Co3Pd (P63/mmc) by r2SCAN → atomic volume 11.9 Å³/atom
MgZnSi2As4 (I-4) by r2SCANh → atomic volume 22.3 Å³/atom
Cu2SiSeS2 (Imm2) by r2SCAN → atomic volume 18.5 Å³/atom
Sm2Co5B4 (Fmmm) by r2SCAN → atomic volume 11.5 Å³/atom
Ni2In3 (P-3m1) by r2SCAN → atomic volume 17.6 Å³/atom [experiment: volume = 17.65 Å³/atom (diffraction)]
BaTiV2O8 (P-3m1) by r2SCAN → atomic volume 15.6 Å³/atom
BiSb3Te6 (R3m) by r2SCAN+D4 → atomic volume 33.7 Å³/atom
CuNbO3F (P-1) by r2SCAN+rVV10 → atomic volume 11.4 Å³/atom [experiment: volume = 12.44 Å³/atom (diffraction)]
V3Sb4 (C2/m) by r2SCAN → atomic volume 21.3 Å³/atom
BaHf4N6 (C2/m) by r2SCAN → atomic volume 15.1 Å³/atom
monoclinic indium vanadate (C2/m) by r2SCAN → atomic volume 13.8 Å³/atom [experiment: InVO4 (Cmcm): volume = 13.53 Å³/atom (diffraction)]
Hf4CdIn10Al (P4mm) by r2SCAN+rVV10 → atomic volume 21.2 Å³/atom